First-principles data

| Compound | Symmetry | Case | Functional | Remark | top zone-centre optical mode [1/cm] | measured |
|---|---|---|---|---|---|---|
| gallium niobium fluoride GaNbF6 | Fm-3m, cubic | - | hybrid DFT (HSE06) | without LO-TO splitting | 683 | - |
| CoPd7 | Fm-3m | - | hybrid DFT (HSE06) | without LO-TO splitting | 236 | - |
| intermetallic LaCuAl2Ga | I4mm, tetragonal | +3% biaxial strain in the (001) plane, other dimensions held | DFT (PBEsol) | without LO-TO splitting | 276 | - |
| CuPSe | Pmn2_1, orthorhombic | - | DFT (r2SCAN) | without LO-TO splitting | 394 | - |
| ordered In0.25Ga0.75Se0.875S0.125 | P3m1, trigonal | +0.5% biaxial strain in the (0001) plane | r2SCAN+D3(BJ) | without LO-TO splitting | 316 | - |
| tungsten oxide WO3 | P-42_1m, tetragonal | +0.75% biaxial strain in the (001) plane | DFT (PBEsol) | without LO-TO splitting | 1030 | - |
| intermetallic Zr2MoAu | Fm-3m, cubic | +1% biaxial strain in the (001) plane | DFT (PBEsol) | without LO-TO splitting | 195 | - |
| VTi3C3N | R3m, rhombohedral | - | DFT (PBEsol) | without LO-TO splitting | 731 | - |
| magnesium silver indium selenide Mg2AgInSe4 | I-42m, tetragonal | - | hybrid DFT (HSE06) | without LO-TO splitting | 277 | - |
| ordered NbAs0.125P0.875 | Cmm2, orthorhombic | -0.8% biaxial strain in the (010) plane | DFT (r2SCAN) | without LO-TO splitting | 400 | - |
| intermetallic SrLaPt2Zn2 | P-3m1, trigonal | - | BEEF-vdW | without LO-TO splitting | 167 | - |
| intermetallic Hf3Ir2Cu | P4/mmm, tetragonal | - | DFT (PBEsol) | without LO-TO splitting | 163 | - |
| HfPtS4 | P-3m1 | - | DFT (LDA) | without LO-TO splitting | 341 | - |
| intermetallic WPt | Pmma, orthorhombic | - | DFT (r2SCAN) | without LO-TO splitting | 186 | - |
| HgRb2Br3Cl | Cm, monoclinic | - | hybrid DFT (HSE06) | without LO-TO splitting | 278 | - |
| SrZn2SiAs | I4mm | - | hybrid DFT (HSE06) | without LO-TO splitting | 277 | - |
| Mg3Zn4Te7 | R3m | - | SevenNet-l3i5 (machine-learned potential) | without LO-TO splitting | 252 | - |
| Tl3VO4 | Imm2 | -1.5% uniaxial strain along [100] | DFT (PBEsol) | without LO-TO splitting | 822 | - |
| beryllium silver titanium selenide BeAg2TiSe4 | I-4, tetragonal | - | DFT (r2SCAN) | without LO-TO splitting | 438 | - |
| I2Br | C2, monoclinic | +1% uniaxial strain along [010] | rVV10 | without LO-TO splitting | 158 | - |
| Cd6MgSeTe6 | R3m, rhombohedral | - | DFT (PBEsol) | without LO-TO splitting | 255 | - |
| ordered Bi2Te2Se0.5S0.5 | P2/m, monoclinic | - | r2SCAN+rVV10 | without LO-TO splitting | 184 | - |
| Ag3PS4 | P-43m, cubic | +1.5% biaxial strain in the (111) plane, other dimensions held | DFT (r2SCAN) | without LO-TO splitting | 468 | - |
| HgTe | F-43m | -0.5% uniaxial strain along [110] | DFT (PBEsol) | without LO-TO splitting | 110 | HgTe (zinc blende, F-43m): highest zone-centre phonon = 116 cm⁻¹ (film, 1.5 K, resonant Raman scattering) |
| GaZn2NO2 | Cmc2_1, orthorhombic | - | DFT (r2SCAN) | without LO-TO splitting | 721 | - |
| cesium strontium cadmium chloride Cs2SrCdCl6 | Fm-3m, cubic | - | DFT (PBEsol) | without LO-TO splitting | 282 | - |
| intermetallic ZrCu2Ga | Fm-3m, cubic | - | WC | without LO-TO splitting | 222 | - |
| rubidium lithium phosphide RbLi2P | R-3m, rhombohedral | - | DFT (PBEsol) | without LO-TO splitting | 459 | - |
| ordered Mg0.5Cd0.25Zn0.25O | R-3m, rhombohedral | - | DFT (PBEsol) | without LO-TO splitting | 598 | - |
| ordered Sn0.25Ge0.75Se0.25Te0.75 | Pm, monoclinic | -1% biaxial strain in the (001) plane | r2SCAN+rVV10 | without LO-TO splitting | 214 | - |
| ordered Sc0.8Ga0.2N | I4/m, tetragonal | - | DFT (PBEsol) | without LO-TO splitting | 570 | - |
| barium magnesium lanthanum oxide BaMgLa2O5 | Immm, orthorhombic | - | DFT (PBEsol) | without LO-TO splitting | 714 | - |